Computed values

Compound, Symmetry, Case, lab value, Method, Volume [Å³/atom]
In2GaTe2S, P4mm, at 2 GPa, -, rev-vdW-DF2, 27
orthorhombic CO₂, "Pbcn, orthorhombic", under 6 GPa pressure, "CO2 (Pa-3) at ambient pressure: volume 14.82 Å³/atom (150 K, diffraction)", HSE06+D3, 11
AgCu2Cl4, P-42m, at 2 GPa, -, DFT-PBEsol, 21
tetragonal Ti₂TaAl, "P4/mmm, tetragonal", -, -, WC, 17